{"compound": "α′-Ga₂S₃", "space_group": "Cc", "system": "under 8 GPa", "method": "DFT-r2SCAN", "V/N [Å3/atom]": 19, "experiment": "Ga2S3 (Cc) at ambient pressure: volume 21.34 Å³/atom (294 K, diffraction)"}
{"compound": "Li4Te3S", "space_group": "P1", "method": "DFT-r2SCAN", "nearest-neighbor distance averaged over Te atoms [angstrom]": 2.699}
{"compound": "Ga4As3Sb", "space_group": "Amm2", "method": "DFT-PBEsol", "lowest Γ-point phonon frequency excluding acoustic modes (imaginary reported as negative) [cm^-1]": 44.66, "direction-averaged lattice contribution to the thermal conductivity at room temperature [W m-1 K-1]": 20.51, "isotopically pure lattice thermal conductivity κ_pure at room temperature, averaged over x, y and z [W m-1 K-1]": 20.85}
{"compound": "monoclinic Mg₂TaN₃", "space_group": "C2/c", "method": "DFT-HSE06", "calculated smallest valence-to-conduction band gap at the same k-point [eV]": 3.420}
{"compound": "triclinic CuMn₂As₂O₈", "space_group": "P1̄", "method": "r2SCAN+rVV10", "remark": "doubtful: it includes the strain energy of another functional's geometry", "ΔEf [eV atom⁻¹]": -1.6}
{"compound": "L11 CuNi", "method": "PBEsol+SOC", "DOS near EF (about ±0.2 eV) [states/eV per atom]": 0.910, "highest spin moment of any atom [μB]": 0.001}
{"compound": "cubic CaAgSb", "space_group": "F4̄3m", "method": "PET-OMAD-S (machine-learned potential)", "arithmetic mean of the Voigt and Reuss shear moduli [GPa]": 27.94, "Hill-averaged Young's modulus [GPa]": 70.86, "C11 [GPa]": 79.50, "C12 [GPa]": 36.65, "C44 [GPa]": 33.37, "polycrystalline Poisson's ratio ν (Hill average)": 0.268}
{"compound": "BVO4", "space_group": "I41/amd", "system": "on the lattice of BTaO4", "method": "DFT-HSE06", "calculated smallest valence-to-conduction band gap at the same k-point [eV]": 2.029}
{"compound": "tetragonal Ta₃Tl", "space_group": "P4/mmm", "method": "r2SCAN+SOC", "V/N [Å3/atom]": 19}
{"compound": "trigonal TiPt₂S₃Se₃", "space_group": "P3m1", "method": "optB86b-vdW", "V/N [Å3/atom]": 20}
{"compound": "Sr2CdS3", "space_group": "Immm", "method": "r2SCAN+D3(BJ)", "V/N [Å3/atom]": 25}
{"compound": "NbAl2C2", "space_group": "R-3m", "method": "OFR2", "V/N [Å3/atom]": 12}
{"compound": "monoclinic NaLiCd₃O₄", "space_group": "Cm", "method": "DFT-r2SCAN", "remark": "without LO-TO splitting", "highest phonon wavenumber at q = 0 (without LO–TO splitting) [cm^-1]": 538}
{"compound": "Li10N3Br", "space_group": "P-6m2", "system": "-1% biaxial strain in the (0001) plane", "method": "DFT-PBEsol", "E(ε) − E(0) [meV/atom]": 1.335, "mean in-plane stress σ∥ (positive = tensile) [GPa]": -1.275}
{"compound": "tetragonal TaTi₂InB", "space_group": "P4/mmm", "method": "DFT-PBEsol", "DOS near EF (about ±0.2 eV) [states/eV per atom]": 0.692, "arithmetic mean of the Voigt and Reuss shear moduli [GPa]": 88.34, "Hill-averaged Young's modulus [GPa]": 222.4, "C11 [GPa]": 301.6, "C12 [GPa]": 67.15, "C13 [GPa]": 72.79}
{"compound": "rhombohedral BiGaSe₃", "space_group": "R3m", "method": "r2SCAN+rVV10", "ΔEf [eV atom⁻¹]": -0.4}
{"compound": "tetragonal NiAu₃", "space_group": "P4/mmm", "system": "-1.5% (001) biaxial strain", "method": "DFT-r2SCAN", "lattice parameter a [angstrom]": 2.880, "c-axis lattice parameter [angstrom]": 7.554, "calculated density [g/cm³]": 17.21, "average nearest-neighbor distance [angstrom]": 2.696, "minimum distance from Au to its nearest neighbors [angstrom]": 2.634, "maximum distance from Au to its first-shell neighbors [angstrom]": 2.930}
{"compound": "orthorhombic ordered Cd₀.₅Zn₀.₅S₀.₅Se₀.₅", "space_group": "Pmm2", "system": "-1.2% (001) biaxial strain", "method": "rSCAN", "calculated smallest valence-to-conduction band gap at the same k-point [eV]": 1.396, "experiment": "Cd0.5Zn0.5S0.5Se0.5 (wurtzite, P63mc): band gap 2.43 eV (film, 300 K, optical transmission)"}
{"compound": "rhombohedral AuCN", "space_group": "R3m", "method": "rVV10", "calculated electronic band gap [eV]": 2.8}
{"compound": "tetragonal In₂AlN₃", "space_group": "I4̄m2", "system": "+0.75% (001) biaxial strain", "method": "PET-OMat-S (machine-learned potential)", "E(ε) − E(0) [meV/atom]": 0.831, "mean in-plane stress σ∥ (positive = tensile) [GPa]": 1.272}
{"compound": "trigonal ordered In₀.₃₇₅Ga₀.₆₂₅P", "space_group": "P3m1", "method": "PET-OMat-S (machine-learned potential)", "B0 [GPa]": 67}
{"compound": "tetragonal ScBiV₂O₈", "space_group": "I4̄m2", "method": "DFT-PBEsol", "ε(0)": 23}
{"compound": "tetragonal SrAuZnSi₂", "space_group": "I4̄m2", "method": "HSE12s", "calculated electronic band gap [eV]": 0.0}
{"compound": "tetragonal ordered Cd₀.₈Zn₀.₂Te", "space_group": "I4̄m2", "method": "DFT-r2SCAN", "lowest Γ-point phonon frequency excluding acoustic modes (imaginary reported as negative) [cm^-1]": 30.10, "direction-averaged lattice contribution to the thermal conductivity at room temperature [W m-1 K-1]": 4.152, "κph(300 K) perpendicular to the c axis [W m-1 K-1]": 4.498, "isotopically pure lattice thermal conductivity κ_pure at room temperature, averaged over x, y and z [W m-1 K-1]": 4.211}
{"compound": "tetragonal HfPdNi₂Ge₂", "space_group": "P4mm", "system": "under biaxial strain of +3% in the (001) plane, other dimensions fixed", "method": "revTPSS", "DOS near EF (about ±0.2 eV) [states/eV per atom]": 1.007}
{"compound": "rhombohedral Ge₃Si₁₁", "space_group": "R3m", "system": "uniaxial strain ε = +2.4% along [11̄00]", "method": "DFT-r2SCAN", "calculated electronic band gap [eV]": 0.6}
{"compound": "cubic NbO", "space_group": "Pm3̄m", "method": "optB88-vdW", "DOS near EF (about ±0.2 eV) [states/eV per atom]": 0.382}
{"compound": "K2NiF4-type Ca₂SiO₄", "system": "+2% (100) biaxial strain", "method": "r2SCAN+D4", "remark": "without LO-TO splitting", "highest phonon wavenumber at q = 0 (without LO–TO splitting) [cm^-1]": 795}
{"compound": "Ca3Ag2Zn", "space_group": "P2/m", "method": "PET-OMAD-S (machine-learned potential)", "V/N [Å3/atom]": 24}
{"compound": "orthorhombic FrAg₄Br₅", "space_group": "Immm", "method": "DFT-HSE06", "V/N [Å3/atom]": 31}
{"compound": "orthorhombic RuNbCN", "space_group": "Amm2", "method": "HISS", "calculated electronic band gap [eV]": 0.0}
{"compound": "monoclinic Sr₂Ta₂O₇", "space_group": "C2/m", "method": "DFT-PBEsol", "remark": "without LO-TO splitting", "highest phonon wavenumber at q = 0 (without LO–TO splitting) [cm^-1]": 874}